{"formula": "AuCuZn2", "sg": "No. 59", "xc": "DFT-LDA", "density of states within about 0.2 eV of the Fermi level [states/eV per atom]": 0.277}
{"formula": "Sc2Mn2Ga2C", "sg": "No. 12", "xc": "MACE-MPA-0 (machine-learned potential)", "bulk modulus [GPa]": 96}
{"formula": "Sr3Al2O6", "sg": "I4/mmm", "case": "+2.4% biaxial strain in the (100) plane", "xc": "GGA-PBEsol", "volume [Å³/atom]": 13.1}
{"formula": "Li2US3", "sg": "No. 12", "xc": "GGA-PBEsol", "lattice constant a [Å]": 6.574, "lattice constant b [Å]": 11.37, "lattice constant c [Å]": 6.417, "density [g/cm³]": 5.130, "mean distance to the nearest neighbour [Å]": 2.645, "β of the conventional cell [°]": 110.0}
{"formula": "PuBr3", "case": "sheet", "xc": "PBEsol+SOC", "remark": "doubtful", "work function [eV]": 5.21}
{"formula": "Ba2SnGeO6", "sg": "No. 123", "xc": "GGA-PBEsol", "remark": "without LO-TO splitting", "highest zone-center phonon frequency [cm-1]": 689}
{"formula": "C7H4BrNS", "sg": "No. 4", "case": "under an applied pressure of 3 GPa", "xc": "r2SCAN0", "computed band gap [eV]": 3.96}
{"formula": "TaNbPt8", "sg": "No. 65", "xc": "HSE", "volume [Å³/atom]": 15.5}
{"formula": "MgCu5", "sg": "No. 189", "xc": "HSE", "computed band gap [eV]": 0.00}
{"formula": "LiGeBiTe3", "sg": "No. 156", "xc": "HSE", "formation energy [eV/atom]": -0.39}
{"formula": "Ge4Se3Te", "sg": "Pm", "xc": "evGW0@r2SCAN", "computed band gap [eV]": 0.77}
{"formula": "Pb5ZnS2Te4", "sg": "No. 8", "xc": "r²SCAN", "formation energy [eV/atom]": -0.47}
{"formula": "IrGa", "sg": "Pnma", "xc": "optB88-vdW", "volume [Å³/atom]": 15.3, "experimental value": "IrGa (Pm-3m): volume = 13.55 Å³/atom (diffraction)"}
{"formula": "AlSCl", "sg": "No. 160", "case": "uniaxial [11-20] strain of +0.8%", "xc": "HSE06+BSE", "median energy of the optical transitions [eV]": 7.715}
{"formula": "Y2TeS", "sg": "No. 194", "xc": "PET-MAD-S 1.6 (machine-learned potential)", "formation energy [eV/atom]": -1.96}
{"formula": "Cd2SnSSe2", "sg": "No. 164", "xc": "mTASK", "onset of strong absorption (10 per μm) [eV]": 1.978, "reflectance at 589 nm [%]": 46.27, "refractive index at 589 nm": 5.000, "extinction coefficient at 589 nm": 1.104, "refractive index at 193 nm": 1.138, "extinction coefficient at 193 nm": 2.007}